Compound, Symmetry, System, expt., Theory, Magnetization M [μ_B/atom]
CoSb2O6, #136, -, -, DFT-PBEsol, 0.34
FePtPdNi, Pmm2, +2.4% biaxial strain in the (001) plane, -, DFT-PBE, 1.13
Ge2VSbTe5, P3m1, -, -, DFT-HSE06, 0.22
RbCuVN2, #115, lattice parameters set to KCuVN2 values, -, DFT (LDA), 0.00
spinel ZnCr2S4, Fd-3m, on the lattice of ZnAl2S4, "unstrained ZnCr2S4 (Fd-3m): saturation moment per atom 0.8571 μB (single crystal, in a saturating field, 1.5 K, pulsed-field magnetisation)", DFT-HSE06, 0.86
CdCoTe2, #115, -, -, LDA+U, 0.00
CoNiTi2O6, #146, shear strain of +2.25% between the [1-100] and [11-20] directions, -, DFT-PBE, 0.50
CoZn, P6/mmm, spins ferromagnetic, -, DFT-PBEsol, 0.65
Cs2Rb4Mn2O5, #12, -, -, PBE+U, 0.00
AgNiHf2F11, #12, -, -, PBE+U, 0.13
VZr, #221, -, -, PBEsol+SOC, 0.00
MnSnTa2O8, C2/m, spins alternating (001) planes, -, DFT-HSE06, 0.00